DFT results

Crystal & Space group & System & Theory & Remark & Result & expt. \\
\hline
ordered Sc$_{0.5}$Al$_{0.5}$N & C2/m & ε = -3% along [001], all other strain components zero & DFT-PBEsol & without LO-TO splitting & highest Γ-point phonon frequency 740 1/cm & - \\
wurtzite manganese(II) oxide & P6$_{3}$mc & non-spin-polarized & DFT-PBEsol & - & computed band gap E$_{g}$ 0.00 eV & MnO (manganosite, Fm-3m): band gap = 3.6 eV \\
BiAlO$_{3}$ (bismuth aluminum oxide) & P4mm & using the BiFeO$_{3}$ cell parameters & rev-vdW-DF2 & - & mean NN distance 1.965 angstrom; average nearest-neighbor distance at the 5-coordinate Al site 1.915 angstrom & - \\
S5 Se1 Zr3 & - & nanosheet & DFT-PBE & - & mean NN distance 2.577 angstrom; thickness d from the bottommost to the topmost atom 3.092 angstrom; cell parameter a 3.702 angstrom; unit-cell parameter b 19.20 angstrom; average nearest-neighbor distance at the 6-coordinate Zr site 2.593 angstrom & - \\
tantalum phosphide & P$\bar{6}$m2 & - & DFT-PBE & without LO-TO splitting & highest Γ-point phonon frequency 358 1/cm & TaP (I41md): highest zone-centre phonon = 411 cm⁻¹ (single crystal, Raman at room temperature) \\
intermetallic MnFe$_{6}$Ni & P4/mmm & - & DFT-PBEsol & - & ΔH$_{f}$ 0.08 eV/atom & - \\
dreyerite (BVO) & - & ε = +2.4% along [110], all other strain components zero & DFT-PBE & without LO-TO splitting & highest Γ-point phonon frequency 822 1/cm & unstrained BiVO4 (I41/amd): highest zone-centre phonon = 858 cm⁻¹ (Raman) \\
C1 Hf4 N4 Zr1 & Imm2 & ε$_{biax}$ = -2.4% in the (001) plane & MACE-MPA-0 (machine-learned potential) & - & cell volume per atom 11.5 Å³ per atom & - \\
CeLi$_{2}$P$_{2}$ (cerium lithium phosphide) & P4/nmm & - & MACE-MPA-0 (machine-learned potential) & - & cell volume per atom 17.1 Å³ per atom & - \\
intermetallic RuCo & Cm & -3% [001] uniaxial strain & DFT-PBEsol & - & cell volume per atom 11.6 Å³ per atom & - \\
rock-salt ytterbium telluride & - & - & PBE+SOC & - & density of states N(E) averaged over approximately E$_{F}$ ± 0.2 eV 1.202 states/eV per atom; average band velocity magnitude at E$_{F}$ 1.027 10⁵ m/s & - \\
ScPb$_{2}$TaO$_{6}$ (scandium lead tantalum oxide) & Pmm2 & ε$_{biax}$ = +0.5% in the (001) plane & DFT-PBEsol & - & min. optical phonon freq. at Γ (imag. as negative) -91.05 1/cm; average high-frequency dielectric constant 6.452; direction-averaged n(0) 2.540 & unstrained ScPb2TaO6 (perovskite): refractive index = 2.471 (single crystal, at 633 nm, prism critical angle) \\
gallium nitride & P6$_{3}$/mmc & - & LAK & - & computed band gap E$_{g}$ 1.84 eV & GaN (wurtzite, P63mc): band gap = 3.39 eV (298 K) \\
MnS & P4/nmm & at 2 GPa & AM05 & - & computed band gap E$_{g}$ 0.00 eV & - \\
Zr3TiO6Te2 & Pm & - & DFT-PBE & - & cell volume per atom 17.3 Å³ per atom & - \\
NaAs (sodium arsenide) & P2$_{1}$2$_{1}$2$_{1}$ & - & hybrid DFT (HSE06) & - & computed min. direct gap 1.262 eV & - \\